First-principles data

Sr2Sc2O5 (space group P4/mmm), -1.5% biaxial strain in the (100) plane | hybrid DFT (HSE06) | calculated E_g^dir: 3.558 eV | ΔE vs. the undeformed cell: 2.191 meV/atom | average in-plane stress (σ_xx + σ_yy)/2 (tensile > 0): -1.813 GPa
CoRuAl6 (space group R3m) | DFT (PBEsol) | N(E) within ~0.2 eV of E_F: 0.621 states/eV per atom | spin polarization near the Fermi level: 3.23 % | largest local spin magnetic moment μ_spin: 0.785 μ_B
Ca2AlTaO6 (space group Fm-3m) | SevenNet-0+D3(BJ) (machine-learned potential) | volume per atom: 11.4 Å³/atom
titanium diselenide (TiSe2) (space group P63mc), -1% biaxial strain in the (0001) plane | rev-vdW-DF2 | N(E) within ~0.2 eV of E_F: 0.348 states/eV per atom | ΔE vs. the undeformed cell: 1.572 meV/atom | average in-plane stress (σ_xx + σ_yy)/2 (tensile > 0): -1.138 GPa
3R-silver aluminate, -2.4% uniaxial strain along [1-100] | SOGGA11 | calculated bandgap: 1.47 eV; vs observed: unstrained AgAlO2 (3-layer polytype, R-3m): band gap 3.2 eV (powder, diffuse reflectance)
Sr10N4SeS3 (space group P1) | HSE03 | electron effective mass: 0.30 m_0
CdVF6 (space group Fm-3m), spins ferromagnetic | MGGAC | calculated bandgap: 0.00 eV
ilmenite nickel titanate (space group R-3), at 8 GPa | HLE17 | calculated bandgap: 1.85 eV
CoNi3 (space group I4/mmm), on the lattice of PtNi3 | DFT (r2SCAN) | bulk modulus B_0: 101 GPa
Co7Ir (space group P-6m2) | DFT (PBEsol) | N(E) within ~0.2 eV of E_F: 1.148 states/eV per atom | spin polarization near the Fermi level: -13.48 % | largest local spin magnetic moment μ_spin: 1.757 μ_B
TaCoAg2Al4 (space group P4/mmm) | MACE-MPA-0 (machine-learned potential) | formation enthalpy: -0.14 eV atom⁻¹
Ta2MoSi5C8 (space group R3m) | DFT (PBEsol) | volume per atom: 11.6 Å³/atom
Lu2S3 (space group R-3m) | DFT (r2SCAN) | electron effective mass: 0.58 m_0
PtPbH6 (space group R-3m) | PET-OMat-S (machine-learned potential) | bulk modulus B_0: 38 GPa
PbGeSi4N8 (space group I-4) | GFN1-xTB (tight binding) (remark: without LO-TO splitting) | highest optical phonon frequency at Γ: 870 1/cm
Zr3TaNb8 (space group R3m), -0.5% biaxial strain in the (10-10) plane | DFT (r2SCAN) | volume per atom: 19.6 Å³/atom
AgCuIn2S4 (space group P1) | DFT (r2SCAN) | E − E(I-42m ordering): 32.86 meV/atom
Zr2Sn2S7Se (space group P3m1) | HSE06+D3 | volume per atom: 23.7 Å³/atom
BiSc3O6 (space group R-3) | hybrid DFT (HSE06) | ρ: 5.317 g/cm3 | ⟨d_NN⟩: 2.097 angstrom | lattice parameter a: 5.615 angstrom | length of lattice vector c: 15.09 angstrom | mean distance between the bismuth site and the 6 closest atoms: 2.370 angstrom
B2 CoFe (space group Pm-3m), -0.8% uniaxial strain along [001] | HSE12s | N(E) within ~0.2 eV of E_F: 0.117 states/eV per atom | spin polarization near the Fermi level: 97.90 % | largest local spin magnetic moment μ_spin: 3.449 μ_B; vs observed: unstrained CoFe (Pm-3m): ordered moment 2.9 μB (for Fe, ordered alloy, neutron diffraction and magnetometer)
WTiSn2Te8 (space group C2/m) | DFT (PBEsol) | N(E) within ~0.4 eV of E_F: 0.584 states/eV per atom
XeC2O4F2 (space group C2/m), at 3 GPa | r2SCAN+D3(BJ) (remark: doubtful) | harmonic mean of the directional hole effective masses: 3.214 m_0
KFeSe2 (space group C2/c) | DFT (r2SCAN) | harmonic mean of the directional hole effective masses: 1.047 m_0 | largest local spin magnetic moment μ_spin: 3.375 μ_B; vs observed: ordered moment 3 μB (powder, for Fe, neutron diffraction)
AsO2 (space group Pmna), at 6 GPa | r2SCAN+D3(BJ) | lattice parameter a: 5.953 angstrom | b: 4.839 angstrom | length of lattice vector c: 5.001 angstrom | ρ: 4.930 g/cm3 | ⟨d_NN⟩: 1.772 angstrom | minimum distance from As to its nearest neighbors: 1.765 angstrom
ruthenium(III) iodide (RuI3) (space group P-31m) | DFT (r2SCAN) | magnetic moment per atom: 0.25 Bohr magnetons per atom
Zr6RuSi2 (space group P-62m), on the lattice of Zr6RuGa2 | SevenNet-l3i5 (machine-learned potential) | second-order elastic constant C44: 45.37 GPa | ν_VRH: 0.331 | longitudinal wave velocity of the polycrystalline aggregate: 4.896 km s⁻¹ | transverse wave speed c_T in a polycrystalline solid: 2.463 km s⁻¹ | Debye temperature derived from elastic moduli: 299.5 K
Ti8MoWCo6 (space group I4/mmm) | DFT (r2SCAN) (remark: doubtful: a missing or small moment may come from starting with too little spin, or none) | formation enthalpy: -0.22 eV atom⁻¹
Sc9Al3N2 (space group P-3m1) | DFT (PBEsol) | formation enthalpy: -0.89 eV atom⁻¹
lanthanum(III) telluride (La2Te3) (space group Fddd) | PET-OMat-S (machine-learned potential) | lowest Γ-point phonon frequency excluding acoustic modes (imaginary reported as negative): 23.31 1/cm
Cd3HgS4 (space group R3m) | TM | optical transition energy (median): 5.051 eV
RuNb2Cr2N5 (space group Imm2) | hybrid DFT (HSE06) (remark: doubtful: it includes the strain energy of another functional's geometry) | formation enthalpy: -0.60 eV atom⁻¹
In5AlP4As2 (space group P3m1) | SevenNet-l3i5 (machine-learned potential) | formation enthalpy: -0.27 eV atom⁻¹